With PBEsol, at 300 K with vibrations, we obtain for cubic Zn6MoLi in Fm-3m, cubic a finite-temperature volume V at 300 K (DFT-PBEsol, vibrations included) of 14.03 Å3/atom.
In experiments on TbPO4 (I41/amd), the volume is 12.13 Å³/atom (diffraction). Calculations on xenotime TbPO4 with PBEsol, at 300 K with vibrations yield a finite-temperature volume V at 300 K (DFT-PBEsol, vibrations included) of 12.11 Å3/atom.
Calculations on cubic Hg2DyPm in Fm-3m, cubic with PBEsol, at 300 K with vibrations yield a finite-temperature volume V at 300 K (DFT-PBEsol, vibrations included) of 25.63 Å3/atom.
With PBEsol, at 300 K with vibrations, we obtain for Zr6CoSn2 in P-62m a finite-temperature volume V at 300 K (DFT-PBEsol, vibrations included) of 20.90 Å3/atom.
Calculations on cubic Tl12PdAc4 in Im-3m, cubic with PBEsol, at 300 K with vibrations yield a finite-temperature volume V at 300 K (DFT-PBEsol, vibrations included) of 28.85 Å3/atom.
Experiment gives SrS (Fm-3m) a volume of 27.14 Å³/atom (diffraction). Calculations on rock-salt SrS with PBEsol, at 300 K with vibrations yield a finite-temperature volume V at 300 K (DFT-PBEsol, vibrations included) of 26.96 Å3/atom.
Calculations on hexagonal Mo3Na2As3 in P-6m2, hexagonal with PBEsol, at 300 K with vibrations yield a finite-temperature volume V at 300 K (DFT-PBEsol, vibrations included) of 21.20 Å3/atom.